Relaxed structures from a DFT study of interstitial Zn in SiO2 (P3221)

They can include metastable forms and reference structures, such as a clean host or a free molecule. Learned potentials proposed many of the starting structures, and made any amorphous part.

A periodic cell (O48Si24Zn), relaxed in r2SCAN:
73
Lattice="-4.9196 -8.521 0 -9.8392 0 0 0 0 -10.8317" pbc="T T T"
Si -11.072 -2.288 -10.815
O -7.234 -5.797 -10.17
O -4.646 -1.666 -10.202
O -11.972 -5.936 -10.093
O -9.635 -2.393 -10.095
Zn -14.022 -8.512 -9.924
O -4.727 -6.112 -9.783
O -7.046 -2.573 -9.769
O -9.57 -6.844 -9.671
O -2.302 -2.7 -9.695
Si -6.161 -6.213 -9.056
Si -10.989 -6.556 -8.966
Si -8.449 -2.521 -8.985
Si -3.677 -2.199 -9.03
O -6.495 -7.705 -8.503
O -11.52 -7.951 -8.349
O -4.298 -3.455 -8.257
O -8.775 -3.91 -8.234
O -3.417 -1.001 -7.987
O -10.837 -5.471 -7.78
O -6.165 -5.232 -7.782
O -8.36 -1.412 -7.78
Si -7.381 -8.41 -7.335
Si -7.572 -0.094 -7.234
Si -9.87 -4.354 -7.131
Si -5.15 -4.179 -7.106
O -13.524 -7.489 -6.689
O -10.753 -3.09 -6.652
O -8.296 -7.304 -6.607
O -6.031 -3.106 -6.307
O -1.493 -0.567 -6.235
O -4.141 -4.949 -6.114
O -6.643 -0.562 -5.998
O -9.076 -4.925 -5.847
Si -13.475 -6.359 -5.521
Si -10.884 -1.943 -5.523
Si -8.467 -6.326 -5.337
Si -6.077 -1.876 -5.267
O -11.958 -6.203 -4.996
O -9.486 -1.692 -4.761
O -4.588 -1.533 -4.749
O -7.057 -6.084 -4.604
O -2.139 -2.421 -4.435
O -9.508 -6.966 -4.281
O -4.565 -6.814 -4.279
O -7.039 -2.311 -4.045
Si -10.999 -6.627 -3.769
Si -3.546 -2.178 -3.698
Si -5.963 -6.563 -3.517
Si -8.555 -2.149 -3.52
O -4.155 -3.58 -3.19
O -11.56 -7.941 -3.033
O -9.063 -3.557 -2.926
O -6.41 -7.941 -2.808
O -10.966 -5.39 -2.737
O -5.829 -5.418 -2.386
O -3.371 -1.205 -2.424
O -8.603 -1.018 -2.353
Si -10.077 -4.325 -1.935
Si -4.947 -4.154 -1.906
Si -12.492 -8.415 -1.803
Si -2.456 -0.095 -1.703
O -13.284 -7.103 -1.252
O -11.086 -3.267 -1.258
O -5.917 -3.04 -1.255
O -8.33 -7.502 -1.051
O -9.231 -5.058 -0.786
O -3.85 -4.6 -0.806
O -6.606 -0.56 -0.684
O -1.567 -0.795 -0.535
Si -3.533 -5.989 -0.051
Si -6.068 -1.954 -0.068
Si -8.602 -6.307 -0.009

A periodic cell (O48Si24Zn, charge -2), relaxed in r2SCAN with forces of up to 0.12 eV/Å left:
73
Lattice="-4.9196 -8.521 0 -9.8392 0 0 0 0 -10.8317" pbc="T T T"
Si -10.933 -2.321 -10.742
Si -5.811 -2.01 -10.654
O -11.974 -5.971 -10.269
O -6.934 -5.586 -10.326
O -9.484 -1.981 -10.164
O -9.584 -5.44 -10.033
Zn -9.865 -8.508 -9.942
O -4.606 -3.074 -9.869
O -4.627 -6.587 -9.725
O -6.989 -2.535 -9.559
O -1.969 -2.909 -9.517
Si -10.771 -6.504 -9.207
Si -6.052 -6.201 -9.119
Si -8.435 -2.296 -8.962
Si -3.442 -2.686 -8.885
O -6.802 -7.533 -8.565
O -11.867 -7.6 -8.365
O -3.484 -1.118 -8.343
O -8.866 -3.585 -8.091
O -5.88 -5.171 -7.893
O -8.57 -1.067 -7.916
O -10.747 -5.495 -7.848
O -3.634 -3.631 -7.574
Si -2.628 -0.001 -7.538
Si -12.641 -8.385 -7.265
Si -9.856 -4.398 -7.129
Si -5.014 -4.199 -6.949
O -1.541 -0.779 -6.65
O -8.505 -7.679 -6.551
O -13.691 -7.401 -6.5
O -5.969 -2.978 -6.511
O -10.82 -3.359 -6.329
O -6.744 -0.494 -6.1
O -8.897 -5.117 -6.014
O -4.556 -5.018 -5.634
Si -1.144 -1.937 -5.615
Si -8.579 -6.559 -5.387
Si -6.191 -1.828 -5.402
Si -3.824 -6.403 -5.251
O -9.579 -1.47 -4.973
O -12.156 -6.149 -4.737
O -4.789 -1.51 -4.676
O -7.173 -6.504 -4.602
O -2.248 -2.036 -4.44
O -9.71 -7.002 -4.329
O -7.232 -2.393 -4.298
O -4.669 -7.039 -4.032
Si -8.735 -2.138 -3.77
Si -11.124 -6.703 -3.62
Si -3.643 -1.965 -3.636
Si -6.08 -6.56 -3.415
O -9.483 -3.521 -3.405
O -3.964 -3.407 -3.012
O -11.665 -8.047 -2.931
O -5.938 -5.115 -2.741
O -10.926 -5.547 -2.512
O -8.749 -1.163 -2.501
O -3.542 -0.854 -2.464
O -6.472 -7.687 -2.345
Si -9.95 -4.335 -2.088
Si -4.954 -4.114 -1.917
Si -7.713 -0.152 -1.753
Si -7.527 -8.519 -1.468
O -8.57 -4.929 -1.481
O -5.824 -3.001 -1.193
O -13.488 -7.469 -1.12
O -10.8 -3.353 -1.14
O -4.007 -4.969 -0.953
O -8.406 -7.429 -0.643
O -6.931 -0.902 -0.633
O -1.824 -0.973 -0.456
Si -13.399 -6.241 -0.07
Si -8.392 -5.841 -0.146

A periodic cell (O48Si24Zn, charge +1, atomic moments summing to 0.7 μB), relaxed in r2SCAN:
73
Lattice="-4.9196 -8.521 0 -9.8392 0 0 0 0 -10.8317" pbc="T T T"
Zn -14.716 -8.512 -10.768
Si -8.508 -6.283 -10.799
O -7.045 -5.97 -10.191
O -9.736 -2.064 -10.164
O -4.696 -1.754 -10.159
O -11.869 -5.807 -10.148
O -7.172 -2.529 -9.782
O -4.529 -6.446 -9.682
O -2.347 -2.786 -9.665
O -9.497 -6.746 -9.611
Si -10.955 -6.476 -8.978
Si -6.029 -6.397 -9.018
Si -8.576 -2.377 -9.029
Si -3.723 -2.273 -8.985
O -11.615 -7.855 -8.462
O -6.405 -7.892 -8.501
O -8.965 -3.74 -8.291
O -4.326 -3.537 -8.219
O -8.549 -1.127 -8.005
O -3.436 -1.064 -7.97
O -6.086 -5.391 -7.777
O -10.87 -5.448 -7.738
Si -12.54 -8.511 -7.307
Si -7.39 -8.473 -7.329
Si -9.934 -4.295 -7.115
Si -5.197 -4.246 -7.069
O -8.273 -7.265 -6.736
O -13.488 -7.388 -6.638
O -10.847 -3.095 -6.556
O -6.205 -3.192 -6.393
O -6.68 -0.625 -6.16
O -1.595 -0.576 -6.13
O -4.211 -4.902 -5.976
O -9.02 -4.881 -5.923
Si -8.449 -6.313 -5.444
Si -3.643 -6.31 -5.426
Si -10.958 -1.946 -5.427
Si -6.154 -1.933 -5.381
O -11.977 -6.108 -4.877
O -4.632 -1.698 -4.898
O -7.051 -6.107 -4.673
O -9.534 -1.676 -4.725
O -9.509 -6.991 -4.43
O -2.171 -2.421 -4.299
O -4.575 -6.844 -4.211
O -7.07 -2.265 -4.095
Si -10.929 -6.63 -3.769
Si -3.659 -2.219 -3.721
Si -6.017 -6.59 -3.533
Si -8.564 -2.116 -3.516
O -11.491 -7.96 -3.051
O -4.206 -3.608 -3.114
O -9.039 -3.516 -2.884
O -6.517 -7.963 -2.825
O -10.756 -5.508 -2.632
O -3.633 -1.125 -2.524
O -5.916 -5.453 -2.384
O -8.574 -0.976 -2.343
Si -9.955 -4.356 -1.869
Si -5.053 -4.19 -1.873
Si -12.401 -8.417 -1.817
Si -2.656 -0.09 -1.795
O -13.2 -7.14 -1.164
O -11.081 -3.403 -1.201
O -6.014 -3.061 -1.24
O -8.425 -7.473 -1.056
O -9.033 -4.945 -0.688
O -4.016 -4.645 -0.703
O -1.793 -0.913 -0.647
O -6.601 -0.56 -0.644
Si -3.461 -5.973 -0.009
Si -11.202 -2.365 -0.006
Si -6.117 -1.981 -0.045

A periodic cell (O48Si24Zn, charge -1, atomic moments summing to 0.6 μB), relaxed in r2SCAN:
73
Lattice="-4.9196 -8.521 0 -9.8392 0 0 0 0 -10.8317" pbc="T T T"
Si -13.235 -5.906 -10.768
Si -6.083 -1.924 -10.793
O -7.307 -6.282 -10.376
O -4.721 -6.713 -10.212
O -9.616 -2.148 -10.235
O -4.725 -1.728 -9.956
O -7.111 -2.608 -9.752
O -9.795 -6.774 -9.724
O -2.141 -2.417 -9.664
O -12.24 -5.647 -9.528
Si -6.086 -6.506 -9.354
Si -8.572 -2.469 -9.097
Si -3.543 -2.141 -8.953
Si -11.084 -6.509 -8.8
O -11.661 -7.945 -8.358
O -6.341 -7.811 -8.446
O -5.903 -5.224 -8.416
O -8.951 -3.872 -8.377
O -3.939 -3.476 -8.122
O -8.531 -1.312 -7.94
O -3.408 -0.917 -7.885
O -10.68 -5.647 -7.496
Si -5.108 -4.285 -7.386
Si -7.271 -8.406 -7.258
Si -7.644 -0.165 -7.242
Si -9.821 -4.338 -7.11
O -6.207 -3.265 -6.792
O -10.764 -3.142 -6.581
O -13.533 -7.607 -6.54
O -8.047 -7.197 -6.527
O -4.481 -5.153 -6.178
O -1.412 -0.599 -6.158
O -6.654 -0.777 -6.121
O -8.831 -4.764 -5.908
Si -6.09 -2.191 -5.592
Si -10.8 -1.979 -5.459
Si -3.824 -6.43 -5.445
Si -8.475 -6.219 -5.314
O -4.529 -2.093 -5.2
O -12.233 -6.042 -4.829
O -9.361 -1.787 -4.764
O -9.741 -6.832 -4.549
O -7.248 -5.99 -4.305
O -6.934 -2.714 -4.331
O -2.051 -2.393 -4.342
O -4.799 -6.926 -4.249
Si -3.584 -2.184 -3.895
Si -11.113 -6.516 -3.744
Si -8.335 -2.329 -3.61
Si -6.069 -6.501 -3.353
O -3.763 -0.765 -3.147
O -11.573 -7.868 -3.031
O -4.001 -3.443 -2.985
O -8.944 -3.66 -2.947
O -10.909 -5.276 -2.744
O -6.594 -7.798 -2.529
O -8.077 -1.257 -2.482
O -5.662 -5.354 -2.301
Si -10.055 -4.203 -1.907
Si -3.026 -0.005 -1.934
Si -4.86 -4.052 -1.768
Si -12.464 -8.354 -1.712
O -8.903 -7.374 -1.334
O -11.025 -3.072 -1.324
O -5.878 -2.958 -1.195
O -12.475 -6.765 -1.028
Zn -9.822 -0.014 -0.937
O -2.65 -1.069 -0.822
O -9.267 -4.9 -0.671
O -3.903 -4.499 -0.539
O -6.575 -0.519 -0.546
Si -1.283 -1.889 -0.158
Si -8.828 -6.329 -0.098

A periodic cell (O108Si54Zn, charge -1, atomic moments summing to 0.6 μB), relaxed in r2SCAN with forces of up to 0.13 eV/Å left:
163
Lattice="7.3794 -4.2605 -10.8317 0 8.521 -10.8317 7.3794 4.2605 10.8317" pbc="T T T"
O 8.958 5.481 -17.585
O 5.754 3.632 -16.907
Si 6.285 2.262 -16.252
O 7.737 2.506 -15.602
O 5.33 6.672 -15.498
O 7.76 5.733 -15.283
Si 8.741 2.001 -14.443
Si 6.421 6.095 -14.441
Si 11.171 6.23 -14.43
O 8.207 0.611 -13.814
O 5.83 4.731 -13.803
O 10.668 4.834 -13.799
O 8.8 3.092 -13.255
O 6.748 7.147 -13.309
O 11.242 7.332 -13.254
Si 7.225 0.021 -12.669
Si 4.794 4.258 -12.649
Si 9.714 4.262 -12.624
O 3.837 5.426 -12.13
O 6.286 1.17 -12.046
O 8.801 5.435 -12.028
O 2.408 7.471 -11.596
O 8.126 -0.591 -11.47
O 5.657 3.623 -11.431
O 10.614 3.664 -11.42
O 13.083 7.882 -11.429
O 8.155 7.914 -11.335
Si 8.591 -2.027 -10.896
Si 3.722 6.566 -10.935
Si 6.218 2.245 -10.839
Si 11.136 2.275 -10.797
Si 8.686 6.503 -10.813
Si 13.592 6.495 -10.772
O 7.689 2.451 -10.208
O 5.209 6.269 -10.158
O 10.148 6.747 -10.159
O 7.628 -2.5 -9.694
O 5.247 1.701 -9.665
O 10.134 1.723 -9.651
O 7.758 5.847 -9.657
O 2.805 5.967 -9.688
O 12.576 5.983 -9.628
Si 6.181 -2.288 -9.021
Si 3.787 1.967 -9.034
Si 8.665 1.957 -9.02
Si 6.279 6.016 -9.022
Si 1.377 6.224 -9.027
Si 11.124 6.239 -8.988
O 3.413 9.078 -8.49
O 8.125 0.585 -8.363
O 10.612 4.848 -8.355
O 13.055 9.091 -8.413
O 8.086 9.178 -8.351
O 5.917 4.672 -8.189
O 6.321 7.244 -7.959
O 3.843 3.081 -7.865
O 8.729 3.079 -7.862
O 1.471 7.377 -7.887
O 6.284 -1.207 -7.825
O 11.195 7.356 -7.811
Si 7.154 8.422 -7.268
Si 2.452 8.512 -7.313
Si 7.212 -0.052 -7.186
Si 4.795 4.17 -7.151
Si 9.667 4.214 -7.212
Si 12.156 8.504 -7.204
O 6.07 9.461 -6.657
O 11.203 1.074 -6.629
O 3.881 5.383 -6.6
O 8.746 5.358 -6.555
O 13.753 5.391 -6.567
O 6.252 1.068 -6.535
O 11.286 9.687 -6.54
O 10.605 3.571 -6.066
O 3.333 7.903 -6.1
O 8.112 7.855 -6.087
O 8.164 -0.665 -6.033
O 3.536 -0.523 -5.971
O 0.852 3.617 -6.006
O 5.547 3.51 -5.884
Si 8.758 -2.064 -5.484
Si 3.893 -1.981 -5.358
Si 11.129 2.179 -5.447
Si 3.826 6.514 -5.447
Si 8.702 6.508 -5.425
Si 6.171 2.138 -5.323
Si 1.357 2.251 -5.319
O 7.676 10.739 -5.086
O 10.176 -1.783 -4.766
O 7.647 2.415 -4.755
O 12.584 2.429 -4.799
O 5.29 6.742 -4.809
O 10.177 6.769 -4.818
O 2.754 2.5 -4.551
O 10.127 1.656 -4.305
O 2.818 6.041 -4.269
O 12.643 6.022 -4.277
O 10.149 10.371 -4.278
O 7.744 6.021 -4.218
O 5.248 10.248 -4.245
O 5.2 1.592 -4.145
Si 8.622 10.557 -3.798
Si 8.689 1.927 -3.608
Si 13.579 1.985 -3.606
Si 6.275 6.285 -3.613
Si 11.183 6.274 -3.643
Si 3.792 1.946 -3.442
O 10.681 4.888 -3.001
O 8.2 0.564 -2.945
O 13.049 0.632 -2.917
O 5.731 4.925 -2.944
O 8.192 9.259 -2.947
O 3.221 0.611 -2.722
O 8.826 3.148 -2.565
O 13.658 3.154 -2.493
O 6.338 7.442 -2.49
O 11.231 7.375 -2.474
O 4.004 3.072 -2.3
Si 1.955 -0.046 -1.906
Si 9.722 4.265 -1.864
Si 12.138 -0.027 -1.758
Si 7.273 8.573 -1.814
Si 7.224 0.066 -1.696
Si 4.845 4.329 -1.738
O 1.106 1.185 -1.288
O 3.834 5.448 -1.163
O 8.778 5.401 -1.206
O 11.18 1.092 -1.107
O 6.304 9.655 -1.121
O 7.113 1.655 -1.025
Zn 4.987 -0.104 -0.908
O 10.625 3.629 -0.682
O 8.228 7.912 -0.692
O 5.811 3.898 -0.517
Si 11.078 2.25 0.014
Si 8.721 6.523 -0.042
Si 6.451 2.548 0.106
O 2.718 2.334 0.501
O 10.176 6.715 0.622
O 12.522 2.498 0.693
O 5.208 6.789 0.688
O 7.633 10.967 0.755
O 5.243 1.777 0.908
O 10.021 1.799 1.143
O 7.696 6.06 1.116
O 7.597 2.928 1.171
Si 3.805 1.954 1.637
Si 6.26 6.28 1.804
Si 8.686 2.074 2
O 10.641 4.841 2.447
O 5.755 4.899 2.455
O 8.277 9.106 2.507
O 3.85 3.131 2.744
O 6.37 7.371 2.99
O 9.008 2.981 3.289
Si 4.759 4.215 3.519
Si 7.316 8.502 3.644
Si 9.873 4.254 3.74
O 8.921 5.389 4.368
O 5.634 3.494 4.666
Si 6.141 2.102 5.296
O 7.652 5.992 6.583
O 8.428 3.399 7.875
